First-principles data

1. wurtz-kesterite Cu2ZnSiS4, (001) plane strained biaxially by -1.5%: evGW0@PBEsol theoretical smallest direct gap 2.819 eV [measured: unstrained Cu2ZnSiS4 (wurtz-stannite, Pmn21): smallest direct gap = 3.39 eV (single crystal, E perpendicular to c, extrapolated to 0 K, piezoreflectance)]
2. AgSnGaF6 (P3), +1.5% biaxial strain in the (0001) plane: r2SCAN theoretical smallest direct gap 4.178 eV
3. inverse perovskite Ba3GeO (Pnma): r2SCAN theoretical smallest direct gap 0.528 eV [measured: optical gap = 0.58 eV (at an unstated temperature, by diffuse reflectance, on a polycrystal)]
4. CaSeO4 (I41/a): AM05 theoretical smallest direct gap 2.812 eV
5. HfSn2GeO8 (Cmmm): PBEsol theoretical smallest direct gap 1.753 eV
6. B6As5Sb (Cm), -1% biaxial strain in the (001) plane: r2SCAN theoretical smallest direct gap 1.346 eV
7. ordered Ba1.5Sr0.5GeO3 (P-3m1): HSE06 theoretical smallest direct gap 3.225 eV, hole mass (harmonic mean over directions) 0.954 m_e
8. LiRuO3 (R-3): HSE06 theoretical smallest direct gap 0.274 eV
9. In3BP4 (R3m): HSE06 theoretical smallest direct gap 0.442 eV
10. NaCd2GaO4 (I-42m): PBEsol theoretical smallest direct gap 0.955 eV
11. Al2GeS (I-42d), at 4 GPa: evGW0@PBEsol theoretical smallest direct gap 2.135 eV
12. Rb3ReO4 (Imm2), -1.2% uniaxial strain along [001]: r2SCAN0 theoretical smallest direct gap 4.215 eV, median energy of the optical transitions 10.22 eV
13. Cs2ScAgF6 (Fm-3m): BEEF-vdW theoretical smallest direct gap 4.266 eV
14. cubic CdSe (F-43m): r2SCAN theoretical smallest direct gap 1.024 eV [measured: band gap = 1.7 eV (zincblende, 300 K)]
15. InAl5SbAs5 (P3m1): PBE0 theoretical smallest direct gap 1.897 eV, median energy of the optical transitions 5.455 eV
16. ordered Ba0.5Ca0.5TiO3 (Pmm2), (100) plane strained biaxially by -1.2%: evGW@r2SCAN theoretical smallest direct gap 4.886 eV